{"formula": "Mo", "sg": "Im-3m", "xc": "WC", "density of states within about 0.2 eV of the Fermi level [states/eV per atom]": 0.623, "mean Fermi velocity [10⁵ m/s]": 7.966}
{"formula": "AuGaO2", "sg": "P3m1", "case": "using the AgGaO2 cell parameters", "xc": "DFT (r2SCAN)", "remark": "doubtful", "density of states within about 0.2 eV of the Fermi level [states/eV per atom]": 0.242}
{"formula": "Si2CGe", "sg": "Pmn21", "case": "under biaxial strain of -2.25% in the (001) plane, other dimensions fixed", "xc": "DFT (LDA)", "density of states within about 0.2 eV of the Fermi level [states/eV per atom]": 0.132}
{"formula": "CaCuNiP2", "sg": "I-4m2", "case": "using the CaAgNiP2 cell parameters", "xc": "BLYP", "density of states within about 0.2 eV of the Fermi level [states/eV per atom]": 0.386}
{"formula": "TiMo2CN2", "sg": "P-3m1", "case": "using the TiNb2CN2 cell parameters", "xc": "r²SCAN+rVV10", "density of states within about 0.2 eV of the Fermi level [states/eV per atom]": 0.516}
{"formula": "Sc3AlB", "sg": "Pm-3m", "case": "pressure: 6 GPa", "xc": "DFT-PBEsol", "density of states within about 0.2 eV of the Fermi level [states/eV per atom]": 1.238}
{"formula": "Zr2HfN3", "sg": "Immm", "xc": "DFT (LDA)", "density of states within about 0.2 eV of the Fermi level [states/eV per atom]": 0.327}
{"formula": "LuNiC2", "sg": "Amm2", "xc": "DFT-PBE", "density of states within about 0.2 eV of the Fermi level [states/eV per atom]": 0.276, "mean Fermi velocity [10⁵ m/s]": 3.922}
{"formula": "PbZnSe2", "sg": "R-3m", "case": "pressure: 1 GPa", "xc": "SCAN", "density of states within about 0.2 eV of the Fermi level [states/eV per atom]": 0.031}
{"formula": "SrGa2", "sg": "P6/mmm", "xc": "DFT (r2SCAN)", "density of states within about 0.2 eV of the Fermi level [states/eV per atom]": 0.384, "mean Fermi velocity [10⁵ m/s]": 6.091}
{"formula": "Mn2ZnTe3", "sg": "P-3m1", "case": "-1% uniaxial strain along [0001]", "xc": "DFT-PBE", "density of states within about 0.2 eV of the Fermi level [states/eV per atom]": 0.454, "spin polarisation near the Fermi level [%]": 9.71, "largest spin moment on one atom [μB]": 4.167}
{"formula": "WZrS4", "sg": "P-6m2", "case": "(0001) biaxial strain, ε = +3%", "xc": "DFT (r2SCAN)", "remark": "doubtful: the k-mesh, or the interpolation on it, may be too coarse", "density of states within about 0.2 eV of the Fermi level [states/eV per atom]": 0.179}
{"formula": "HfNb2CN2", "sg": "Imm2", "xc": "DFT-PBEsol", "density of states within about 0.2 eV of the Fermi level [states/eV per atom]": 0.309}
{"formula": "RuNiAl2", "sg": "Fm-3m", "xc": "DFT-PBE", "density of states within about 0.2 eV of the Fermi level [states/eV per atom]": 0.416, "mean Fermi velocity [10⁵ m/s]": 4.350}
{"formula": "MnFePt6", "sg": "Fm-3m", "case": "on the lattice of MnFeNi6", "xc": "DFT-PBEsol", "density of states within about 0.2 eV of the Fermi level [states/eV per atom]": 0.982, "spin polarisation near the Fermi level [%]": -6.25, "largest spin moment on one atom [μB]": 3.139}
{"formula": "Ti6GaPb", "sg": "P-6m2", "case": "uniaxial strain ∥ [11-20]: +1%", "xc": "DFT-PBE", "remark": "doubtful", "density of states within about 0.2 eV of the Fermi level [states/eV per atom]": 0.891}
{"formula": "SnCdSeTe", "sg": "Pm", "case": "on the lattice of SnGeSeTe", "xc": "DFT (r2SCAN)", "density of states within about 0.2 eV of the Fermi level [states/eV per atom]": 0.128}
{"formula": "face-centered cubic Cu", "xc": "DFT-PBEsol", "density of states within about 0.2 eV of the Fermi level [states/eV per atom]": 0.296, "mean Fermi velocity [10⁵ m/s]": 10.98, "shear modulus (Hill average) [GPa]": 58.61, "Young's modulus (Hill average) [GPa]": 157.2, "elastic constant C11 [GPa]": 204.4, "elastic constant C12 [GPa]": 144.5, "expt.": "shear modulus = 44 GPa (fcc), Young's modulus = 120 GPa (hard drawn), C11 = 170 GPa (fcc), C12 = 124.9 GPa (single crystal, extrapolated to 0 K)"}
{"formula": "Au3Ag", "sg": "Pm-3m", "case": "using the Au3Zn cell parameters", "xc": "DFT (LDA)", "remark": "doubtful", "density of states within about 0.2 eV of the Fermi level [states/eV per atom]": 0.242, "mean Fermi velocity [10⁵ m/s]": 10.54}
{"formula": "Mg2ZnAs2", "sg": "I4/mmm", "xc": "DFT-PBE", "density of states within about 0.2 eV of the Fermi level [states/eV per atom]": 0.155}
{"formula": "Ge2Al2Te5", "sg": "P-3m1", "case": "pressure: 1 GPa", "xc": "rev-vdW-DF2", "remark": "doubtful", "density of states within about 0.2 eV of the Fermi level [states/eV per atom]": 0.134}
{"formula": "Au", "sg": "Fm-3m", "xc": "DFT-PBE", "density of states within about 0.2 eV of the Fermi level [states/eV per atom]": 0.292, "mean Fermi velocity [10⁵ m/s]": 13.25, "shear modulus (Hill average) [GPa]": 18.93, "Young's modulus (Hill average) [GPa]": 54.37, "elastic constant C11 [GPa]": 155.7, "elastic constant C12 [GPa]": 133.7, "expt.": "shear modulus = 28 GPa (fcc, polycrystal), Young's modulus = 77 GPa (298 K, commercially pure), C11 = 186 GPa (fcc), C12 = 163 GPa (single crystal, 300 K)"}
{"formula": "HfTiN", "sg": "Cmmm", "case": "uniaxial strain ∥ [010]: -1.2%", "xc": "DFT-PBEsol", "density of states within about 0.2 eV of the Fermi level [states/eV per atom]": 0.444, "energy relative to the unstrained cell [meV/atom]": 2.482, "uniaxial stress, positive in tension [GPa]": -4.905}
{"formula": "C16 Zr2Fe", "case": "+1.12% shear, axes [001] and [110]", "xc": "DFT (r2SCAN)", "density of states within about 0.2 eV of the Fermi level [states/eV per atom]": 0.870, "energy relative to the unstrained cell [meV/atom]": 0.196, "shear stress [GPa]": 0.294}
{"formula": "GaB2N2As", "sg": "P3m1", "case": "pressure: 5 GPa", "xc": "DFT-PBEsol", "density of states within about 0.2 eV of the Fermi level [states/eV per atom]": 0.060}
{"formula": "Zr2TiS6", "sg": "P-3m1", "xc": "DFT-PBE", "density of states within about 0.2 eV of the Fermi level [states/eV per atom]": 0.348}
{"formula": "hcp Ru", "sg": "P63/mmc", "case": "(10-10) biaxial strain, ε = -1.5%", "xc": "DFT (r2SCAN)", "density of states within about 0.2 eV of the Fermi level [states/eV per atom]": 0.755, "mean Fermi velocity [10⁵ m/s]": 6.857, "energy relative to the unstrained cell [meV/atom]": 14.82, "mean in-plane stress, positive in tension [GPa]": -11.65}
{"formula": "CuO", "sg": "P42/mmc", "xc": "PBE+D3(BJ)", "density of states within about 0.2 eV of the Fermi level [states/eV per atom]": 0.553, "mean Fermi velocity [10⁵ m/s]": 2.996}
{"formula": "MoReS3Se", "sg": "P3m1", "case": "uniaxial strain ∥ [1-100]: -3%", "xc": "DFT (r2SCAN)", "density of states within about 0.2 eV of the Fermi level [states/eV per atom]": 0.354}
{"formula": "CaSnO2S", "sg": "P4/mmm", "case": "at 3 GPa", "xc": "DFT-PBEsol", "remark": "doubtful", "density of states within about 0.2 eV of the Fermi level [states/eV per atom]": 0.026}
{"formula": "LiDyPd4", "sg": "F-43m", "case": "(001) biaxial strain, ε = -1.5%", "xc": "DFT-PBEsol", "remark": "doubtful: the cells may be in different spin or electronic states, so their differences needn't come from the stated change", "density of states within about 0.2 eV of the Fermi level [states/eV per atom]": 1.925, "spin polarisation near the Fermi level [%]": -68.18, "largest spin moment on one atom [μB]": 4.649, "energy relative to the unstrained cell [meV/atom]": -42.27, "mean in-plane stress, positive in tension [GPa]": -2.746}
{"formula": "hexagonal MnTe", "xc": "DFT-PBE", "remark": "doubtful", "density of states within about 0.2 eV of the Fermi level [states/eV per atom]": 0.137}